Computed values

| Crystal | Symmetry | Case | Method | Remark | Result | lab value |
|---|---|---|---|---|---|---|
| HfZrTi$_{2}$O$_{8}$ | Cmm2 | chlorine replacing oxygen (site 2 of 4), substitution level 1/16 | DFT-LDA | - | energy of substitution 3.8 eV | - |
| H2NiO2 | P-3m1 | - | r²SCAN+rVV10 | - | directionally averaged hole effective mass (harmonic mean) 1.282 mₑ; max. atomic spin moment m$_{s}$ 1.689 Bohr magnetons | ordered moment 2 μB (beta, brucite type, powder, for Ni, neutron diffraction) |
| CdHg$_{2}$ZnTe$_{4}$ | I-4 | bismuth replacing cadmium, substitution level 1/4 | rev-vdW-DF2 | doubtful: it includes the strain energy of another functional's geometry | energy of substitution 1.7 eV | - |
| CdMnSe$_{2}$ | C2/m | neutral manganese-on-cadmium antisite defect, 32-atom cell, chemical potentials of the pure elements | DFT (PBEsol) | - | energy of formation 0.4 eV | - |